Calculated properties

C₄HfTa₃ (space group P4/mmm) | PET-MAD-S 1.6 (machine-learned potential) | shear modulus (Hill average): 147.6 GPa | Young's modulus (Hill average): 369.0 GPa | elastic constant C11: 438.8 GPa | elastic constant C12: 227.7 GPa | elastic constant C13: 70.23 GPa | elastic constant C33: 595.5 GPa
GeMg₈Pb₃ (space group Pm3̄m) | PBEsol | shear modulus (Hill average): 26.70 GPa | Young's modulus (Hill average): 66.05 GPa | highest zone-centre vibration of the computed cell: 286.6 cm⁻¹ | energy of mixing from Mg2Pb and Mg2Ge in the Fm-3m structure: 14.61 meV/atom | Poisson's ratio (Hill average): 0.237 | longitudinal speed of sound in a polycrystal: 3.982 km/s
HfIr3 (space group Pm-3m) | PET-OMAD-S (machine-learned potential) | shear modulus (Hill average): 151.5 GPa | Young's modulus (Hill average): 383.5 GPa | elastic constant C11: 412.7 GPa | elastic constant C12: 203.2 GPa | elastic constant C44: 193.9 GPa | Poisson's ratio (Hill average): 0.266
gamma-AlTi | PET-OMAD-S (machine-learned potential) | shear modulus (Hill average): 62.61 GPa | Young's modulus (Hill average): 157.2 GPa | elastic constant C11: 171.3 GPa | elastic constant C12: 59.10 GPa | elastic constant C13: 83.79 GPa | elastic constant C33: 167.8 GPa [measured: AlTi (γ, P4/mmm): shear modulus 70.1 GPa, Young's modulus 175 GPa]
PbSe₂Sn (space group R3̄m) | PBEsol | shear modulus (Hill average): 31.58 GPa | Young's modulus (Hill average): 79.45 GPa | elastic constant C11: 94.74 GPa | elastic constant C12: 26.45 GPa | elastic constant C13: 42.59 GPa | elastic constant C33: 79.71 GPa
rock-salt NaCl (space group Fm-3m) | PBEsol | shear modulus (Hill average): 15.21 GPa | Young's modulus (Hill average): 38.16 GPa | elastic constant C11: 55.05 GPa | elastic constant C12: 11.27 GPa | elastic constant C44: 11.88 GPa | highest zone-centre vibration of the computed cell: 185.8 cm⁻¹ [measured: shear modulus 14.8 GPa, Young's modulus 40.1 GPa, C11 48.7 GPa (single crystal, 298 K, adiabatic), C12 12.4 GPa (single crystal, 298 K, adiabatic), C44 12.7 GPa (NaCl structure, 298 K, adiabatic)]
c-BN | PBE | shear modulus (Hill average): 382.2 GPa | Young's modulus (Hill average): 855.4 GPa | elastic constant C11: 781.4 GPa | elastic constant C12: 170.6 GPa | elastic constant C44: 444.1 GPa | Poisson's ratio (Hill average): 0.119 [measured: shear modulus 405 GPa (cubic, polycrystal, 298 K), Young's modulus 850 GPa (cubic, ceramic, 298 K), C11 820 GPa (cubic, 298 K), C12 190 GPa, C44 480 GPa, Poisson's ratio 0.12 (single crystal, dense-aggregate value from single-crystal elastic constants)]
antifluorite Cl₆K₂Pt | PBEsol | shear modulus (Hill average): 8.35 GPa | Young's modulus (Hill average): 21.32 GPa | elastic constant C11: 24.66 GPa | elastic constant C12: 11.52 GPa | elastic constant C44: 9.81 GPa
ordered Sn₀.₅Si₀.₅O₂ (space group I4₁/a) | PBEsol | shear modulus (Hill average): 73.99 GPa | Young's modulus (Hill average): 198.2 GPa | elastic constant C11: 407.2 GPa | elastic constant C12: 184.0 GPa | elastic constant C13: 139.3 GPa
matlockite-type ClFSr | PET-OMAD-S (machine-learned potential) | shear modulus (Hill average): 25.95 GPa | Young's modulus (Hill average): 66.91 GPa | elastic constant C11: 91.61 GPa | elastic constant C12: 26.15 GPa | elastic constant C13: 41.65 GPa | elastic constant C33: 73.51 GPa [measured: C11 93.8 GPa (ultrasonic and Brillouin scattering), C12 29.6 GPa (ultrasonic and Brillouin scattering), C33 76.8 GPa (ultrasonic and Brillouin scattering)]
AlCu₂Pt (space group Fm3̄m) | EAM (force field) (remark: doubtful: the cell is unstable against strain in DFT) | shear modulus (Hill average): 26.18 GPa | Young's modulus (Hill average): 73.81 GPa | elastic constant C11: 139.7 GPa | elastic constant C12: 134.0 GPa | elastic constant C44: 74.08 GPa | Poisson's ratio (Hill average): 0.409
CNTaZr (space group P3m1) | PET-OMat-S (machine-learned potential) | shear modulus (Hill average): 137.5 GPa | Young's modulus (Hill average): 350.2 GPa | elastic constant C11: 485.9 GPa | elastic constant C12: 154.1 GPa | elastic constant C13: 131.5 GPa | elastic constant C33: 508.1 GPa